Calculated properties

With PBEsol, we obtain for Li4Ag2In in #65 a ΔE_f of -0.2 eV per atom.
With r2SCAN+U, we obtain for NiHfO3 in #148 an atomic volume of 11 A^3/atom.
With r2SCAN+U, we obtain for Ba2V3O9·H2O in Cm an atomic volume of 14 A^3/atom.
With r2SCAN, we obtain for Cs2BaW2O8 in R-3m a density of 5.75 g/cc, a decomposition energy ΔE_d (compound minus competing phases) of 6 meV atom⁻¹ and a cohesion energy of 5.84 eV per atom.
With r2SCAN, we obtain for KNa5O3 in #119 a density of 2.46 g/cc, a decomposition energy ΔE_d (compound minus competing phases) of 48 meV atom⁻¹ and a cohesion energy of 2.92 eV per atom.
Calculations on U2WOs2 in #63 (ISPIN = 1) with r2SCAN yield an atomic volume of 18 A^3/atom.
With r2SCAN, we obtain for SrZn2N2 in #164 an atomic volume of 13 A^3/atom.
Calculations on BeO in #36 with HSE06 yield a calculated E_g^dir of 9.01 eV, a density of 2.88 g/cc and a decomposition energy ΔE_d (compound minus competing phases) of 39 meV atom⁻¹. When BeO (P63mc) is measured, the density is 3.03 g/cm³ (293 K). When BeO (wurtzite, P63mc) is measured, the band gap is 10.6 eV.
Calculations on Cs2NaP7 in #1 with HSEsol yield a net spin moment of 0.0 μ_B/atom.
Calculations on K2VCl6 in #139 with r2SCAN+U+rVV10 (remark: the magnetic order is undecided) yield a largest local moment of 0.96 Bohr magnetons, a saturation magnetic polarisation J_s of 0.05 T and an energy of the lowest non-ferromagnetic order relative to the ferromagnetic state of 0.0 meV per magnetic atom.
With r2SCAN, we obtain for Nb3B3C in #63 a density of 7.32 g/cc, a cohesion energy of 7.28 eV per atom and a density of states at the Fermi energy of 0.22 per eV per atom.
Calculations on Li4Rh3Ge in #31 with r2SCAN yield a calculated band gap E_g of 0.0 eV.
Calculations on Cs2Hf4O9 in P21/m with r2SCANh yield a ΔE_f of -3.4 eV per atom.
With DD-r2SCANH with spin-orbit coupling, we obtain for Cu3SbSe3 in #148 a DD-r²SCANH direct–fundamental gap difference E_g,dir − E_g of 0.06 eV.
With r2SCAN, we obtain for PbThF6 in #150 a density of 7.96 g/cc, a decomposition energy ΔE_d (compound minus competing phases) of 11 meV atom⁻¹ and a cohesion energy of 5.48 eV per atom.
Calculations on KVF6 in R-3 with r2SCAN+U yield a net spin moment of 0.0 μ_B/atom.
Calculations on NiInF6 in P-1 with r2SCAN+U yield a density of 4.83 g/cc and a decomposition energy ΔE_d (compound minus competing phases) of 23 meV atom⁻¹.
Calculations on Sr5Cr4O9 in I-4m2 with r2SCAN yield an atomic volume of 15 A^3/atom.
Calculations on TlPO4 in Cmcm with r2SCAN+rVV10 yield a shear modulus of 38 GPa and an E of 97 GPa.
Calculations on La7Rh3 in P63mc with r2SCAN yield a density of 7.23 g/cc, a decomposition energy ΔE_d (compound minus competing phases) of -15 meV atom⁻¹, a cohesion energy of 4.96 eV per atom and a density of states at the Fermi energy of 1.04 per eV per atom.
Calculations on MnP2O6 in I-42m with r2SCAN yield a density of 1.94 g/cc, a decomposition energy ΔE_d (compound minus competing phases) of 50 meV atom⁻¹ and a cohesion energy of 5.27 eV per atom. As measured, MnP2O6 (amorphous) has a density of 2.92 g/cm³ (melt-quenched glass).
Calculations on Li4Mo5F19 in #12 with r2SCAN+U yield a density of 4.21 g/cc and a decomposition energy ΔE_d (compound minus competing phases) of 39 meV atom⁻¹.
Calculations on VPS3 in #162 (species: O2) with r2SCAN+rVV10 yield an exothermicity of the O2 uptake reaction of 5.94 eV per molecule and an O2 uptake by weight in the first reaction step of 9.0 %.
With r2SCAN+U, with Eu²⁺ and U = 5 eV, we obtain for Eu2BrF3 in P-3m1 a lowest-lying empty 4f level position calculated with r2SCAN + Hubbard U of 13.3 eV and a position of the highest occupied 4f level (r2SCAN+U) of 2.7 eV.